{"formula": "orthorhombic MgVO3", "sg": "#63", "case": "+1.6% biaxial strain in the (100) plane, other dimensions held", "xc": "r²SCAN", "largest atomic spin magnetic moment [μB]": 0.797, "strain energy [meV/atom]": 6.564, "⟨σ∥⟩ (tension positive) [GPa]": 4.588}
{"formula": "cubic Mn2CoAl", "sg": "#216", "xc": "rev-vdW-DF2", "largest atomic spin magnetic moment [μB]": 2.835}
{"formula": "Pr2AlNiO6", "sg": "R-3", "xc": "r²SCAN", "largest atomic spin magnetic moment [μB]": 1.673}
{"formula": "orthorhombic manganese sulfide", "sg": "#36", "xc": "GGA-PBEsol", "largest atomic spin magnetic moment [μB]": 3.804, "observed": "MnS (Fm-3m): ordered moment = 4.54 μB (powder, for Mn, 4.2 K, neutron diffraction)"}
{"formula": "Li2NiO2", "sg": "R-3m", "xc": "r²SCAN", "largest atomic spin magnetic moment [μB]": 1.643}
{"formula": "FeF4", "sg": "Cmmm", "case": "+1.5% uniaxial strain along [100]", "xc": "LC-ωPBE", "remark": "not the ground state", "largest atomic spin magnetic moment [μB]": 3.246}
{"formula": "rhombohedral NiRhF6", "sg": "#148", "case": "on the lattice of ZnRhF6", "xc": "OFR2", "largest atomic spin magnetic moment [μB]": 1.733}
{"formula": "cubic K2NaCuF6", "sg": "#225", "xc": "r²SCAN", "largest atomic spin magnetic moment [μB]": 1.236}
{"formula": "tetragonal MnZn2CoSe4", "sg": "#111", "case": "+1.5% uniaxial strain along [001]", "xc": "HSE03", "largest atomic spin magnetic moment [μB]": 4.415, "strain energy [meV/atom]": 0.771, "uniaxial stress σ (positive in tension) [GPa]": 0.677}
{"formula": "rhombohedral NiPtCl6", "sg": "#148", "xc": "optB86b-vdW", "largest atomic spin magnetic moment [μB]": 1.333}
{"formula": "tetragonal EuAgSeF", "sg": "#129", "case": "+3% uniaxial strain along [110], other dimensions held", "xc": "HSE", "largest atomic spin magnetic moment [μB]": 6.882, "strain energy [meV/atom]": 4.859, "uniaxial stress σ (positive in tension) [GPa]": 2.439}
{"formula": "tetragonal Fr2MnI5Cl", "sg": "#107", "xc": "PBEsol+U", "largest atomic spin magnetic moment [μB]": 4.054}